Hf4Zr4CN7 in Cm, neutral Zr vacancy (site 3 of 4), 48-atom cell; r²SCAN; average outward displacement of the defect's nearest neighbors 0.079 Å; max. displacement of host atoms 0.116 Å
Heusler TiCo₂Al in Fm3̄m, No. 225; r2SCAN+rVV10; electronic density of states near the Fermi level (within about 0.4 eV) 0.347 states/eV per atom; maximum local spin moment 0.807 μB; vs experimental value: ordered moment 0.35 μB (for Co)
ZnIn2GeO6 in C2/m, neutral Ge-on-In antisite, 40-atom cell, from the pure elements; PET-OMAD-S (machine-learned potential); E_f 0.7 eV
PtBr₂I₂ in P1̄, No. 2, neutral I vacancy (site 1 of 2), 30-atom simulation cell; LDA (remark: doubtful); net spin magnetic moment per cell 0.497 μB; maximum local spin moment 0.119 μB